Ta₃W₃N₄ (No. 99), uniaxially strained by +0.75% along [001] | WC | calculated energy gap: 0.00 eV
Li₂VO₃ (No. 9), FM spin arrangement | r2SCANh | calculated energy gap: 1.25 eV
NbWS₃Se (No. 12), +0.75% biaxial strain parallel to (100) | GFN1-xTB (tight binding) | calculated energy gap: 0.00 eV
Ta₂CrN₃ (No. 189), at 12 gigapascals | PBEsol | calculated energy gap: 0.00 eV
KLaHf₂O₆ (No. 225), at 9 gigapascals | PBE | calculated energy gap: 2.81 eV
SrPbLa₄O₈ (No. 38) | HSE06 | calculated energy gap: 4.18 eV
HgSiO3 (C2/m) | vdW-DF | calculated energy gap: 1.03 eV
Cd₄S₂SeTe (No. 160), -2% biaxial strain parallel to (0001) | PBEsol | calculated energy gap: 0.00 eV
β-ZrNCl | LDA | calculated energy gap: 1.70 eV; vs lab value: band gap = 3.0 eV
TiTaW₂Mo₄ (No. 123), +2.25% biaxial strain parallel to (001) | PBEsol | calculated energy gap: 0.00 eV
Cd₄HgS₅ (No. 44), +1% biaxial strain parallel to (001) | HSE06+D3(BJ) | calculated energy gap: 1.72 eV
Ag₅LiF₆ (No. 164) | PBE+D4 | calculated energy gap: 0.00 eV
InGaSb₂ (No. 6) | LDA | calculated energy gap: 0.00 eV; vs lab value: Ga0.5In0.5Sb (alloy, F-43m): band gap = 0.43 eV
MoSn₂S₃Se₃ (No. 156), at 0.5 gigapascals | LDA | calculated energy gap: 0.00 eV
Sn₂Ge₃Si₃ (No. 8), uniaxially strained by +0.8% along [001] | PBE | calculated energy gap: 0.00 eV
Cr₂CN (No. 187) | SCAN | calculated energy gap: 0.00 eV